Computed values

Crystal & Symmetry & Case & Method & Formation enthalpy [eV per atom] & experiment \\
\hline
SnGeSb2Te2 & P3m1 & - & r²SCAN+rVV10 & -0.10 & - \\
Sn2OF5 & C2 & - & DFT (r2SCAN) & -2.33 & - \\
trifluorosulfonium tetrafluoroborate & Pnma & - & HSE06+D3 & -2.27 & (SF3)(BF4) (phase not stated): formation enthalpy -2025 kJ/mol, or -2.332 eV/atom (298 K) \\
In2RhTa3O6F12 & P-3 & - & r²SCAN+rVV10 & -2.88 & - \\
Li5Ti4TaNb4SiO25 & P1 & NM calculation & DFT (r2SCAN) & -2.92 & - \\
Mg2Zn3(Br3)2(OH)8 & P-1 & - & r²SCAN+rVV10 & -1.28 & - \\
Ba2Te7O16 & Cm & - & DFT (r2SCAN) & -1.39 & - \\
IrV3O9 & C2/c & - & r²SCAN+U+rVV10 & -1.98 & - \\
InTh3N5 & P4/ncc & - & r²SCANh & -1.38 & - \\
arsenic trisulfide & Ia-3 & - & r²SCAN+rVV10 & -0.08 & As2S3 (P21/c): formation enthalpy -92 kJ/mol (with the value derived for the crystal, at 298 K, by fluorine combustion calorimetry) \\
YBiTe & P4/nmm & - & r²SCAN+rVV10 & -1.20 & - \\
Nb3TeBr3Cl4 & P3m1 & - & r²SCAN+D4 & -1.32 & - \\
ZnAlSbTe & R3m & - & r²SCAN+rVV10 & -0.37 & - \\
β-tin tungstate & - & - & r²SCAN+U & -1.93 & SnWO4 (phase not stated): formation enthalpy -1163 kJ/mol (298 K) \\
ZnBe3O4 & I-42m & - & DFT (r2SCAN) & -2.56 & - \\
HfGeSi & Cmcm & - & r²SCAN+rVV10 & -0.55 & - \\
α-tin monosulfide & Pnma & NM calculation & r²SCANh & -0.39 & SnS (Pnma): formation enthalpy -100 kJ/mol, or -0.518 eV/atom (298 K) \\
Ag3SbTe4 & I-42m & - & DFT (r2SCAN) & -0.06 & - \\
strontium yttrium oxide & Pnma & - & r²SCAN+rVV10 & -3.69 & - \\
Hg2Mo2As3PSe4 & Pm & - & r²SCAN+rVV10 & -0.34 & - \\
CaPb4Te5 & C2/m & - & r²SCAN+rVV10 & -0.77 & - \\
Sc3SeS3 & Cc & - & DFT (r2SCAN) & -2.15 & - \\
Zn2Pt2SnO8 & Pnnm & - & HSEsol & -1.16 & - \\
Lu2AgSi3 & Imm2 & - & DFT (LDA) & -0.59 & - \\